DFT results

[PBEsol] Na2HgTe (Fm-3m): B_0 = 24 GPa
[r2SCAN] Al2Na2SSe3 (C2) (remark: without LO-TO splitting): highest Γ-point phonon frequency = 429 cm-1
[HSE06] AuRhHf4 (P4/mmm): volume per atom = 19.7 A^3/atom
[PET-MAD-S 1.6 (machine-learned potential)] Al3RhPtRu (Amm2): E_f = -0.75 eV/atom
[RPA@r²SCAN] HfSi2C3 (P3m1): E_f = -0.13 eV/atom
[r2SCAN] TaLaCa2O6 (R-3), +0.8% biaxial strain in the (0001) plane: volume per atom = 14.6 A^3/atom
[r2SCAN] NiPt2Ru3 (P4/mmm), -0.75% biaxial strain in the (100) plane: lattice constant c = 11.21 Å, ρ = 15.45 g/cc, mean nearest-neighbour distance = 2.595 Å, minimum first-shell distance around Pt = 2.666 Å, largest Pt–ligand distance in the first coordination shell = 2.746 Å, relative change in the (100) interplanar spacing = 0.648 %
[EAM (force field)] NiCu2Al3 (Imma): volume per atom = 16.6 A^3/atom
[PBEsol] BeZnSnSiAs4 (I-4) (remark: without LO-TO splitting): highest Γ-point phonon frequency = 489 cm-1
[PBEsol] BiSc4Sb3S4 (I4mm): volume per atom = 22.1 A^3/atom
[PET-MAD-S 1.6 (machine-learned potential)] InCu2BTe3Se (P1): E_f = -0.17 eV/atom
[PBEsol] Sr2Ru4Si3Ge (Amm2), at 2.5 GPa (remark: without LO-TO splitting): highest Γ-point phonon frequency = 414 cm-1
[r2SCAN] Bi2CaO4 (C2/m): average high-frequency dielectric constant = 4.580, polarization-averaged long-wavelength refractive index = 2.140
[WC] A15 SnMo3: near-Fermi-level density of states (DOS, window half-width ≈ 0.2 eV) = 0.607 states/eV per atom
[r2SCAN] Al3N2As (P6_3mc): ρ = 3.682 g/cc, mean nearest-neighbour distance = 1.978 Å, lattice parameter along the a axis = 3.370 Å, lattice constant c = 16.86 Å, average distance from the Al site to its first coordination shell = 1.978 Å
[r2SCAN] Pt8La2SrBa (Immm): volume per atom = 24.0 A^3/atom
[PBEsol] C40 vanadium disilicide: near-Fermi-level density of states (DOS, window half-width ≈ 0.2 eV) = 0.587 states/eV per atom
[PBEsol] SrCa3Pt6Cu2 (R3m): near-Fermi-level density of states (DOS, window half-width ≈ 0.4 eV) = 0.490 states/eV per atom, VRH shear modulus G = 54.86 GPa, modulus of elasticity (Hill average) = 144.1 GPa, highest zone-center phonon frequency of the computed cell = 242.9 cm-1, enthalpy of mixing ΔH_mix from the R-3m end members Ca2Pt3Cu and Sr2Pt3Cu = 4.143 meV atom⁻¹, VRH Poisson's ratio = 0.313
[HSE06] Pb2SSe (C2/m), -3% biaxial strain in the (001) plane, other dimensions held: computed E_gap = 0.41 eV; vs experiment: unstrained PbS0.5Se0.5 (alloy, Fm-3m): band gap = 0.33 eV (300 K)
[HSE06] Rh2ZnMg (P4/mmm): B_0 = 151 GPa
[HSE06] AgNi3N (Pm-3m), +3% biaxial strain in the (001) plane (remark: doubtful): volume per atom = 11.6 A^3/atom
[GFN1-xTB (tight binding)] Al4InPAs4 (R3m), +3% biaxial strain in the (0001) plane: strain energy = 13.71 meV atom⁻¹, average in-plane normal stress (+ tensile, − compressive) = 3.139 GPa
[HSE06] PdV4 (Fmmm): θ_D from the mean sound velocity = 364.6 K
[PBEsol] GaBa (R-3m), -3% uniaxial strain along [11-20]: lowest ω_opt(Γ) (< 0 if imaginary) = 25.94 cm-1
[PBEsol] Al6Pt4RhIr (I4/mmm): lowest ω_opt(Γ) (< 0 if imaginary) = 34.95 cm-1
[r2SCAN] CsRbCa2Bi2 (P4mm) (remark: without LO-TO splitting): highest Γ-point phonon frequency = 185 cm-1
[HSE12s] ZrPdCuSn (F-43m): near-Fermi-level density of states (DOS, window half-width ≈ 0.2 eV) = 0.302 states/eV per atom, mean Fermi velocity ⟨v_F⟩ = 7.632 10⁵ m/s, VRH shear modulus G = 39.30 GPa, modulus of elasticity (Hill average) = 107.9 GPa, elastic tensor component C11 = 162.4 GPa, elastic tensor component C12 = 130.3 GPa
[PET-OMAD-S (machine-learned potential)] Nb3Zr3N4 (R32): B_0 = 213 GPa
[MACE-MPA-0 (machine-learned potential)] B3NP2 (Imm2): volume per atom = 10.1 A^3/atom
[PBEsol] K2GeBr4 (C2/m) (remark: without LO-TO splitting): highest Γ-point phonon frequency = 155 cm-1
[PBEsol] Pd3O8 (R-3), on the lattice of Ni3O8: computed E_gap = 0.00 eV
[r2SCAN] delafossite AgLuO2: highest zone-center phonon frequency of the computed cell = 621.8 cm-1